{"compound": "monoclinic Sc4HfTiIr6", "space_group": "C2/m", "system": "-0.5% biaxial strain in the (100) plane", "method": "PBEsol", "remark": "without LO-TO splitting", "highest Γ-point phonon frequency [cm⁻¹]": 298}
{"compound": "orthorhombic In2Ga2As3Sb", "space_group": "Cmm2", "method": "HSE06", "computed bandgap [eV]": 0.30}
{"compound": "orthorhombic Ru2Rh2Co", "space_group": "Immm", "method": "r2SCAN", "net spin moment [Bohr magnetons per atom]": 0.37}
{"compound": "monoclinic BeZn3SeTe3", "space_group": "Cm", "method": "PET-OMAD-S (machine-learned potential)", "K0 [GPa]": 54}
{"compound": "tetragonal Y2NBi", "space_group": "P4/nmm", "method": "optB86b-vdW", "computed bandgap [eV]": 0.00}
{"compound": "rhombohedral In4GaP3Sb2", "space_group": "R3m", "system": "at 8 GPa", "method": "SOGGA11", "lowest optical-branch frequency at the BZ center (negative for an imaginary mode) [cm⁻¹]": -27.41}
{"compound": "NaCl-type SnSb", "method": "r2SCAN", "volume [Å3/atom]": 28.9, "observed": "volume = 28.79 Å³/atom (diffraction)"}
{"compound": "TaRhNiMn", "space_group": "I-4m2", "method": "PBEsol", "length of lattice vector a [angstrom]": 3.733, "c-axis length [angstrom]": 7.557, "mass per unit volume [g/cm^3]": 12.54, "mean nearest-neighbour distance [angstrom]": 2.640}
{"compound": "cubic MgAuCuSn", "space_group": "F-43m", "method": "rev-vdW-DF2", "lowest optical-branch frequency at the BZ center (negative for an imaginary mode) [cm⁻¹]": 66.59}
{"compound": "rhombohedral Ge3Si7", "space_group": "R3m", "method": "AM05", "enthalpy of formation [eV/atom]": 0.02}
{"compound": "tetragonal VAsO5", "space_group": "P4/nmm", "method": "rVV10", "enthalpy of formation [eV/atom]": -1.80}
{"compound": "hexagonal CsZnAs", "space_group": "P-6m2", "method": "PBEsol", "single-crystal elastic constant C13 [GPa]": 8.76, "single-crystal elastic constant C33 [GPa]": 52.77, "single-crystal elastic constant C44 [GPa]": 13.83, "Poisson's ratio (Hill)": 0.234, "polycrystalline longitudinal elastic wave velocity vl [km/s]": 3.506, "aggregate shear-wave velocity VS [km/s]": 2.066}